When Ta₅C₆ (No. 193) is calculated with PBE, the energy of formation is -0.22 eV/atom. When W₃V₂TiN₆ (No. 44) (+3% uniaxial strain along [001]) is calculated with r2SCAN, the longest distance from W to its first shell of neighbours is 2.179 Å and the mean transverse strain is -0.541 %. We ran WC on RuIr (Pm-3m) and found that its net moment is 0.50 μB/atom. When SbSe3 (P4/mmm) (+3.6% shear strain between [001] and [100]) is calculated with PBEsol, the lowest optical phonon at the zone centre (negative if imaginary) is 39.23 cm⁻¹. We ran PBE on HfTiW4 (F-43m) (+4.5% shear strain between [001] and [110]) and found that its mean distance to the nearest neighbour is 2.782 Å, its shortest distance from W to its first shell of neighbours is 2.625 Å and its longest distance from W to its first shell of neighbours is 2.713 Å. We ran HSE06@PBE on HfZrO₄ (hafnium zirconate) (No. 59) (+2.4% biaxial strain in the (001) plane, other dimensions held) and found that its theoretical smallest direct gap is 5.968 eV. When a sheet of WSeTe (+2.4% biaxial strain in its plane) is calculated with r2SCAN+rVV10, the theoretical smallest direct gap is 1.112 eV. We ran GLLB-SC on Sr₃SiSe (No. 156) (remark: doubtful) and found that its mean electron mass is 0.25 m_e. When a sheet of ZrSSe (-0.8% biaxial strain in its plane) is calculated with WC, the electron affinity is 5.23 eV. We ran PBEsol on Fe₄ZrBaP₄ (No. 12) and found that its density of states within about 0.2 eV of the Fermi level is 0.629 states/eV per atom. We ran r2SCAN on TiHfNi₂O₆ (No. 146) (+0.8% biaxial strain in the (0001) plane) and found that its net moment is 0.40 μB/atom. When CdMg₂Cl₆ (No. 12) is calculated with PBE+D3(BJ), the theoretical band gap is 4.17 eV. We ran GW (G₀W₀@PBE) on SnI₄ (stannic iodide) (No. 215) and found that its theoretical band gap is 2.53 eV. As measured, SnI4 (Pa-3) has an optical gap of 2.6 eV (film, UV-vis absorption). When VTaO₅ (No. 6) is calculated with GW (G₀W₀@PBE), the theoretical smallest direct gap is 2.409 eV. We ran LDA on AlScN₂ (No. 33) (remark: doubtful: it relaxed to a cell whose proportions differ from the given one's by over 8%) and found that its theoretical band gap is 1.61 eV. When AlInSc₂N₄ (No. 47) (at 10 GPa) is calculated with PBEsol (remark: doubtful), the mean electronic relative permittivity is 10.30 and the long-wavelength refractive index (mean over directions) is 3.210.